DFT results

DFT-r2SCAN run on CaCu2Au2Al8 (space group C2/m) finished: volume = 16.2 Å3/atom
PET-OMat-S (machine-learned potential) run on BaPt4In6 (space group I-42m) finished: volume = 23.7 Å3/atom
DFT-PBEsol run on HfTiNi2Si2 (space group P-4m2) finished: volume = 14.8 Å3/atom
r2SCAN+D3(BJ) run on Hf2TaS3Te3 (space group Cm, monoclinic) finished: volume = 25.9 Å3/atom
DFT-PBEsol run on Nb6C5N (space group P-31m, trigonal) finished: volume = 10.9 Å3/atom
HISS run on MoW6Al (space group C2/m, monoclinic) finished: volume = 15.5 Å3/atom
DFT-r2SCAN run on FeCo2Al3 (space group P4/mmm, tetragonal) finished: volume = 11.4 Å3/atom
DFT-r2SCAN run on NbMnAs (space group P-62m) (remark: not the ground state; doubtful) finished: volume = 15.4 Å3/atom
DFT-r2SCAN run on CoAuIn3 (space group P3m1, trigonal) finished: volume = 19.5 Å3/atom
PET-MAD-S 1.6 (machine-learned potential) run on TiRu6Al5 (space group Cmmm) finished: volume = 13.5 Å3/atom
DFT-r2SCAN run on Pd5HgSe (space group P4/mmm, tetragonal) finished: volume = 16.7 Å3/atom
DFT-PBEsol run on Co4Pt2Cu (space group R-3m, rhombohedral) finished: volume = 12.2 Å3/atom
DFT-PBEsol run on HfZr2Rh3 (space group Immm, orthorhombic) finished: volume = 17.5 Å3/atom
vdW-DF-cx run on CdHgZn2S3Se (space group Cm, monoclinic) finished: volume = 23.5 Å3/atom
DFT-PBEsol run on Fe2Co2SiGe (space group Pmn21, orthorhombic) finished: volume = 11.0 Å3/atom
SevenNet-l3i5 (machine-learned potential) run on Tl2CO3 (space group C2/m, monoclinic) finished: volume = 20.5 Å3/atom
DFT-r2SCAN run on rock-salt PuSb finished: volume = 31.6 Å3/atom [experimental value: volume = 30.15 Å³/atom (diffraction)]
DFT-r2SCAN run on KRbSn2S2O (space group C2/m) finished: volume = 31.0 Å3/atom
r2SCAN+rVV10 run on CoIrAl2O8 (space group Immm, orthorhombic) finished: volume = 9.2 Å3/atom
GAM run on Y2Cu3AlGa (space group Cm, monoclinic) finished: volume = 18.6 Å3/atom
DFT-PBEsol run on ZrNi2Si (space group P63/mmc, hexagonal) finished: volume = 13.5 Å3/atom
optPBE-vdW run on Y2VIr3 (space group R-3m, rhombohedral) finished: volume = 18.1 Å3/atom
r2SCANh run on BaAl2O4 (space group C2, monoclinic) finished: volume = 14.8 Å3/atom [experimental value: BaAl2O4 (P6322): volume = 14.88 Å³/atom (diffraction)]
DFT-r2SCAN run on Au6Sn3Bi (space group Cmc21, orthorhombic) finished: volume = 23.0 Å3/atom